Calculated properties

SrTlO6I (space group P312, trigonal) was studied in GGA-PBEsol, where its mean atomic volume equals 15 Å3/atom.
Within LDA, AlB2As2Sb (space group Imm2, orthorhombic) is found to have a mean atomic volume of 18 Å3/atom.
Within r²SCAN+D4, 8H-silicon carbide (at 2 gigapascals) is found to have a mean atomic volume of 10 Å3/atom. When SiC (8-layer polytype, P63mc) at ambient pressure is measured, the volume is 10.34 Å³/atom (diffraction).
RhGaS (space group Pmn21, orthorhombic) (-1% axial strain in the [010] direction) was studied in HSE06, where its mean atomic volume equals 16 Å3/atom.